inverse perovskite Sr3GeO (Pnma), uniaxially strained by +2.4% along [010], zero transverse strain by r2SCAN meta-GGA -> calculated bandgap energy 0.58 eV
RuO4 (C2/c), +1.5% uniaxial strain along [100], other dimensions held by r²SCAN+D3(BJ) -> calculated bandgap energy 2.60 eV
Pb3Zn3SeTe5 (Cm), lattice parameters set to Pb3Cd3SeTe5 values by DFT-LDA -> calculated bandgap energy 0.15 eV
C11H7N (P21), at 6 GPa by N12-SX -> calculated bandgap energy 3.01 eV
BaHfAs2O8 (C2/m) by DFT (PBEsol) -> calculated bandgap energy 3.91 eV
Bi2Se2Te (R3m), under biaxial strain of +2% in the (0001) plane by MGGAC -> calculated bandgap energy 0.85 eV; vs experiment: unstrained Bi2Se2Te (alloy, R-3m): band gap = 0.25 eV (ARPES at 10-80 K)
LuFeSi (Pnma), lattice parameters set to ScFeSi values by OFR2 -> calculated bandgap energy 0.00 eV
CoNi (Pm-3m) by GW (G0W0@PBE) -> calculated bandgap energy 0.00 eV